LDA run on In3SbSe2 [Immm, #71], at 0.5 GPa finished: volume per atom = 25 Å^3/atom
PET-MAD-S 1.6 (machine-learned potential) run on InAl5AsSb5 [P3m1, #156] finished: volume per atom = 29 Å^3/atom
HSE06 run on Cu2ZrP2 [P-3m1, #164], +4.5% uniaxial strain parallel to [0001] finished: average DOS within approximately ±0.2 eV of the Fermi level = 0.106 states/eV per atom, elastic strain energy = 17.93 meV atom⁻¹, uniaxial tensile stress (negative in compression) = 7.972 GPa
LDA run on La2NiN2 [I4/mmm, #139] finished: ΔE_f = -1.3 eV/atom
r2SCAN+D3(BJ)-ATM run on Rb3CuI2 [Immm, #71], under biaxial strain of +1% in the (001) plane finished: volume per atom = 48 Å^3/atom
HSEsol run on BaAu2 [P6/mmm] finished: volume per atom = 27 Å^3/atom; vs experiment: volume 27.44 Å³/atom (diffraction)
HSE06 run on ordered In0.75Ga0.25Se [Cmcm, #63], constrained to the In3GaTe4 lattice finished: computed minimum direct band gap = 1.497 eV
PET-OMAD-S (machine-learned potential) run on RbLiCdTe2 [I-4m2, #119] finished: lowest zone-center optical phonon frequency (negative if imaginary) = 52.04 cm⁻¹, lattice thermal conductivity (κ_xx + κ_yy + κ_zz)/3 at 300 K = 0.780 W m-1 K-1, lattice thermal conductivity κ_⊥ (normal to c) at 300 K = 0.944 W m-1 K-1, κ_ph ∥ c at 300 K = 0.452 W m-1 K-1, κ_l,avg (300 K, no isotope scattering) = 0.791 W m-1 K-1
r2SCAN run on Ta3W [P2/m] finished: volume per atom = 17 Å^3/atom
PBEsol run on Mg2Hf3Cu [P4/mmm, #123] finished: volume per atom = 19 Å^3/atom
HSE06 run on CsRbK2CuAs2 [R3m, #160] finished: average DOS within approximately ±0.2 eV of the Fermi level = 0.335 states/eV per atom, spin polarization near E_F = -99.99 %, maximum spin magnetic moment on a single atom = 0.206 μB
LDA+SOC run on CaMgAsH [P4/nmm, #129] finished: elastic stiffness c13 = 33.66 GPa, elastic stiffness c33 = 60.13 GPa, elastic stiffness c44 = 35.59 GPa, ν_H = 0.227, longitudinal wave velocity of the polycrystalline aggregate = 5.273 km/s, isotropic aggregate V_S = 3.134 km/s
M08-HX run on CsBe4As3 [P4/mmm] finished: computed minimum direct band gap = 3.358 eV
PBEsol+D3 run on copper aluminum telluride [I-42d, #122], under biaxial strain of -2.4% in the (001) plane (remark: without LO-TO splitting) finished: ω_max(Γ) = 349 cm⁻¹
PBEsol run on Hg2ZnSSe2 [P3m1] finished: lowest zone-center optical phonon frequency (negative if imaginary) = 16.86 cm⁻¹
r2SCAN+SOC run on Zn5AuCu2 [I4/mmm, #139] finished: volume per atom = 14 Å^3/atom
r2SCAN run on La4O [Pm-3m, #221] finished: bulk modulus = 47 GPa
r2SCAN run on rock-salt cesium bromide [Fm-3m, #225] (remark: without LO-TO splitting) finished: ω_max(Γ) = 74 cm⁻¹; vs experiment: CsBr (Pm-3m): highest zone-centre phonon 76.39 cm⁻¹ (measured phonon dispersion)
AM05 run on BaLaCu4 [P6/mmm, #191] finished: lowest zone-center optical phonon frequency (negative if imaginary) = 64.94 cm⁻¹
PBEsol run on CuAu-ordered Ga0.5Al0.5N, at 12 GPa finished: change in cell volume = -5.340 %
PBEsol run on Ba3Sc2S6 [I4/mmm, #139] finished: computed VBM–CBM gap = 1.0 eV
PET-OMat-S (machine-learned potential) run on ordered Hf0.5Zr0.5SiO4 [I-4, #82] finished: volume per atom = 10 Å^3/atom
r2SCAN run on Pt3Cu2 [R-3m] (remark: without LO-TO splitting) finished: ω_max(Γ) = 240 cm⁻¹
r2SCAN run on CsKS [R-3m] finished: electron effective mass = 0.37 m_0